Computed values

## Sc2Zr8Ir9AuSb10 [Cm], (15-1) surface
r²SCAN+rVV10 results
remark: may be polar
surface energy γ: 1.9 J m-2

## K2LiVO4 [P212121]
PBEsol results
mean atomic volume: 16 Å^3/atom
lab value: K2LiVO4 (C2/m): volume = 15.24 Å³/atom (diffraction)

## Cs3KSi4As4Te4 [P-43m]
r2SCAN results
density: 2.89 g/cm³
crystal binding energy relative to isolated atoms: 3.14 eV atom⁻¹

## PbBi6O12 [P-1], temperature: 300
r2SCAN results
κ_L along c at 300 K (r2SCAN-BTE): 1.02 W/mK